PBEsol gives a Ru<sub>Rh</sub> center in MgRh<sub>2</sub>NiC (P4/mmm) (substitution level 1/12) an average DOS within approximately ±0.4 eV of the Fermi level of 0.507 states/eV per atom.
PBEsol gives Ba<sub>3</sub>SrTa<sub>2</sub>O<sub>9</sub> (P-3m1) a max. Γ phonon freq. (computed cell) of 832.4 cm⁻¹.
optB86b-vdW gives a (010)-oriented slab of Ga<sub>3</sub>PAs<sub>2</sub> (t<sub>film</sub> ≈ 10 Å, surface ∥ parent {10-10}_hex) an electron affinity (EA) of 4.0 eV.
HSE06 predicts that the (1 1 1) surface of Ni<sub>6</sub>In<sub>2</sub>C (Fm-3m) (film thickness 17.3 Å) has a WF of 4.8 eV.
vdW-DF2 predicts that a Ru<sub>Ir</sub> center in TiTaIr<sub>2</sub>Co<sub>4</sub> (P4mm) (substitution level 1/8) has an average DOS within approximately ±0.4 eV of the Fermi level of 1.055 states/eV per atom.
PBEsol gives a V<sub>Y</sub><sup>×</sup> center (next to 12 Ni and 4 Y) in MgY<sub>3</sub>Ni<sub>8</sub> (Cm) (supercell size: 36 atoms, reference: pure elements) (remark: doubtful: it relaxed to a cell whose proportions differ from the given one's by over 8%) an E<sub>f</sub> of 1.5 eV.
HSE06+D3(BJ) gives a sheet of NbTeI3 (P2/c) (1 layer) an ionisation energy of 5.7 eV.
r2SCAN+rVV10 gives CoCu<sub>3</sub>Al<sub>4</sub> (P4/mmm) an E<sub>f</sub> of -0.3 eV atom⁻¹.
HISS predicts that the (0 1 0) surface of fergusonite gadolinium niobate (film thickness 11.0 Å) has a theoretical bandgap energy of 5.7 eV. In the lab, bulk GdNbO4 (monoclinic fergusonite, C2/c) shows a band gap of 4.93 eV (powder, UV-vis diffuse reflectance).
r2SCAN+D3(BJ) predicts that a Bi_Ge center in GeN₄SiZr (I2₁2₁2₁) (1 in 4) (remark: doubtful) has a total spin magnetic moment of the cell of 0.497 Bohr magnetons and a maximum spin magnetic moment on a single atom of 0.115 Bohr magnetons.
PBEsol gives a Co<sub>Pd</sub> center in SrMgPdSi<sub>2</sub> (I-4m2) (substitution level 1/5) a substitution energy of 1.6 eV.
PBEsol predicts that a Pt<sub>Ta</sub><sup>×</sup> center in TaMnPt<sub>2</sub> (P4/mmm) (supercell size: 32 atoms, reference: pure elements) has an E<sub>f</sub> of 1.1 eV.
r2SCAN+D3(BJ) predicts that a S<sub>Se</sub><sup>×</sup> center (site 2 of 4) in PtSSe (P3m1) (simulation box of 36 atoms) has an average DOS within approximately ±0.4 eV of the Fermi level of 0.117 states/eV per atom.
optPBE-vdW gives MgSnPAs (Cc) (remark: doubtful: it includes the strain energy of another functional's geometry) an E<sub>f</sub> of -0.3 eV atom⁻¹.
rVV10 predicts that TiGeTe<sub>4</sub> (Cmc2<sub>1</sub>) (remark: doubtful: the gap is so narrow that the bands may be crossed or inverted) has a theoretical minimum direct energy gap of 0.241 eV.
r2SCAN-L predicts that K substituting for Sr in SrTa2O6 (Pnma) (1 in 4) has a total spin magnetic moment of the cell of 1 Bohr magnetons and a maximum spin magnetic moment on a single atom of 0.402 Bohr magnetons.
vdW-DF3-opt2 gives an In<sub>Bi</sub><sup>×</sup> center in CaIn<sub>2</sub>Bi (P4/mmm) (simulation box of 32 atoms) an average DOS within approximately ±0.4 eV of the Fermi level of 0.467 states/eV per atom.
PBEsol gives Mo<sub>4</sub>Al<sub>3</sub>SiGe<sub>4</sub> (Imm2) an atomic volume of 15 Å^3/atom.
r2SCAN+SOC gives a Na<sub>W</sub> center in WAl<sub>5</sub> (P6<sub>3</sub>22) (substitution level 1/8) a substitution energy of 3.2 eV.
BEEF-vdW predicts that a Si<sub>Ga</sub> center (next to 4 Sb) in Ga<sub>6</sub>AsSb<sub>5</sub> (C2) (substitution level 1/24) (remark: doubtful: it includes the strain energy of another functional's geometry) has a substitution energy of 0.9 eV.
PBEsol predicts that La<sub>4</sub>Cs<sub>4</sub>Se<sub>3</sub>STe<sub>4</sub> (R3m) has an atomic volume of 38 Å^3/atom.
MS-B86bl gives a V<sub>Sb</sub><sup>×</sup> center in Sc<sub>3</sub>C<sub>2</sub>Sb (P6<sub>3</sub>/mmc) (supercell size: 36 atoms, reference: pure elements) (remark: doubtful: it includes the strain energy of another functional's geometry) an E<sub>f</sub> of 1.3 eV.
r2SCAN predicts that the (1 1 0) surface of Ti<sub>3</sub>GaC (C2/m) (film thickness 8.9 Å) has an E<sub>surf</sub> of 2.5 J m-2.
SCAN+rVV10 gives the (1 1 0) surface of lanthanum niobate (Cmc2<sub>1</sub>) (film thickness 7.6 Å) an ionisation energy of 6.0 eV.